Simulation summary

[DFT-HSE06] ZrGaAl2 (space group I4/mmm), under 10 GPa: calculated band gap E_g = 0.00 eV
[DD-r²SCANH] Be2CdZnSe4 (space group R3m): calculated band gap E_g = 2.95 eV
[HSE06+D3(BJ)] ε-InSe (space group P-6m2), +2.4% biaxial strain in the (0001) plane, other dimensions held: calculated band gap E_g = 0.79 eV [experimental value: unstrained InSe (P-6m2): band gap = 1.31 eV (4 K, near-band-edge photoluminescence peak)]
[HSE06+D3(BJ)] In3Ga5Se5S3 (space group P3m1), under 2 GPa: calculated band gap E_g = 1.54 eV
[GW (G0W0@HSE06)] RbBaAs (space group P63/mmc), in the KBaAs lattice: calculated band gap E_g = 1.47 eV
[DFT-HSE06] Ga3In2P4Sb (space group Imm2): calculated band gap E_g = 0.77 eV
[HISS+SOC] MgZn3Te4 (space group P-43m): calculated band gap E_g = 2.36 eV [experimental value: MgZn3Te4 (alloy, F-43m): band gap = 2.4 eV (UV-vis-NIR transmittance)]
[PBEsol0] AlBAs2 (space group R3m), (0001)-plane biaxial strain: +2%: calculated band gap E_g = 1.73 eV
[rev-vdW-DF2] CuAu-I-type PtMn, -0.8% uniaxial strain parallel to [001]: calculated band gap E_g = 0.00 eV [experimental value: unstrained PtMn (P4/mmm): band gap = 0 eV (metallic, no gap)]
[DFT-r2SCAN] CdB2GeO6 (space group R-3): calculated band gap E_g = 4.23 eV
[DFT-HSE06] Cu2HgPbS4 (space group I-42m), (001)-plane biaxial strain: +1%: calculated band gap E_g = 0.00 eV
[DFT (LDA)] La2PtS (space group R-3m): calculated band gap E_g = 0.00 eV